Computed values

A (0 0 1) slab of bcc In (11.2 Å film) was studied in r²SCAN, where its surface energy σ equals 0.4 J/m2. In the lab, In (I4/mmm) shows a mean surface energy of 0.63 J/m² (generally measured just below the melting point). Within r²SCAN, a (11-20) slab of hexagonal Ge3C (P-6m2) (3.6 Å film) is found to have an electron work function of 4.8 eV. A (1 0 0) slab of tetragonal YSc2InN4 (I-4m2) (11.6 Å film) was studied in HSE, where its calculated direct gap E_g,dir equals 1.966 eV. Within DFT-LDA, a sheet of ZrGeTe4 (Cmc21) (1 layer) is found to have a conduction band minimum below the vacuum level of 4.3 eV. Zinc replacing silicon (Zn_Si) in tetragonal Zr2Si (I4/mcm) (1 in 8) was studied in GGA-PBEsol, where its ΔE_sub equals 2.1 eV. Within r2SCAN+D3(BJ), cubic BSb is found to have an incompressibility of 107 GPa. Within GGA-PBEsol, platinum replacing nickel (Pt_Ni) in B20 NiSi (P213) (1 in 16) is found to have a ΔE_sub of 0.4 eV. The (010) surface of Sn3Ge3SeS2Te3 (Cm) (18.6 Å film) was studied in HSE06@PBE, where its calculated direct gap E_g,dir equals 0.775 eV. A (11-20) slab of WC-type MoN (P-6m2) (7.1 Å film) was studied in GGA-PBEsol, where its near-Fermi-level density of states (DOS, window half-width ≈ 0.2 eV) equals 0.666 states/eV per atom. A (1 0 0) slab of tetragonal TiCoNiSi2 (I-4m2) (3.6 Å film) was studied in GGA-PBEsol, where its near-Fermi-level density of states (DOS, window half-width ≈ 0.2 eV) equals 0.800 states/eV per atom. Sulfur replacing carbon (S_C) (site 2 of 2) in trigonal W2C (P-31m) (1 in 9) was studied in GGA-PBEsol, where its a equals 5.273 Å, its c equals 4.757 Å, its mean distance between the dopant and its 6 nearest neighbours equals 2.292 Å and its ΔV/V (per-atom volumes) equals 2.975 %. monoclinic YCN (C2/m) was studied in r²SCAN, where its smallest interatomic separation equals 1.251 Å. rhombohedral ZrSn3GeC3 (R3m) was studied in GGA-PBE, where its V/N equals 19 Å³/atom. A (0 1 0) slab of tetragonal PdIn2 (I4/mmm) (3.7 Å film) was studied in r²SCAN, where its mean nearest-neighbour distance equals 2.741 Å, its vertical distance between the film's topmost and bottommost nuclei equals 2.280 Å and its smallest interatomic separation equals 2.741 Å. Within HSE, germanium replacing gallium (Ge_Ga) (site 3 of 4) in trigonal Ga4Se3S (P3m1) (under -2.4% of biaxial strain in the (0001) plane, 1 in 16) (remark: doubtful) is found to have a net spin magnetisation per cell of 0.500 Bohr magnetons and a maximum local spin moment of 0.018 Bohr magnetons. Within DFT-LDA, monoclinic Mg2ZnO3 (P21/m) is found to have an E_f of -2.6 eV per atom. monoclinic HgZn7Se8 (Pm) was studied in GGA-PBE, where its density equals 5.477 g cm⁻³, its mean nearest-neighbour distance equals 2.496 Å, its a equals 7.101 Å, its unit-cell parameter b equals 4.090 Å, its c equals 13.47 Å and its lattice angle β of the conventional cell equals 90.05 degrees. Within GGA-PBE, trigonal SnSi2 (P3m1) is found to have an a of 4.148 Å, a c of 10.19 Å, a density of 3.824 g cm⁻³, a mean nearest-neighbour distance of 2.490 Å and a minimum pair distance r_min (H atoms omitted) of 2.361 Å. Within PBEsol+D3, a (1 1 0) slab of CsCl-type RbI (18.5 Å film) is found to have a conduction band minimum below the vacuum level of 1.5 eV. When RbI (Fm-3m) is measured, the electron affinity is 1.2 eV. Within GGA-PBEsol, tetragonal GeBi2Te4 (I-4m2) is found to have a V/N of 32 Å³/atom. In the lab, GeBi2Te4 (R-3m) shows a volume of 29.61 Å³/atom (diffraction). A (11-20) slab of rhombohedral NaYAsBr (R3m) (12.4 Å film) was studied in r2SCAN+rVV10, where its valence band maximum below the vacuum level equals 4.4 eV. Within DFT-LDA, Ga substituting for Si in MoGeSi (I4mm) (1 in 9) (remark: doubtful) is found to have a near-Fermi-level density of states (DOS, window half-width ≈ 0.4 eV) of 0.209 states/eV per atom. monoclinic Nb2O5 (C2/m) was studied in GGA-PBE, where its maximum zone-centre vibrational frequency of the computational cell equals 933.0 cm⁻¹. A (0 1 0) slab of pyrite PdSe2 (6.3 Å film) was studied in GGA-PBEsol, where its surface energy σ equals 0.3 J/m2.